First-principles data

compound, space group, system, functional, magnetic moment per atom [μB/atom], experiment
NaFeGe₃O₈, "P-1, triclinic", -, r2SCAN, 0.00, -
Sc₂MnS₄Cl₂, "I4/mmm, tetragonal", -, LDA, 0.33, -
FePdNi₂, "R3m, rhombohedral", under uniaxial strain of -3% in the [0001] direction, AM05, 1.09, -
PdCrO2, C2/m, -3% uniaxial strain along [010], HSE03, 0.00, -
KCrSe₂, "R-3m, rhombohedral", -, PW91, 0.75, "saturation moment per atom 0.6825 μB (in a saturating field, 2 K, vibrating-sample magnetometry)"
YTiAl₂O₆, "I-42m, tetragonal", using the YLuAl₂O₆ cell parameters, PBEsol0, 0.10, -
EuSnO2Cl2, P4mm, -, r2SCAN, 1.05, -
Ti3VO8, Cm, -, PBE, 0.08, -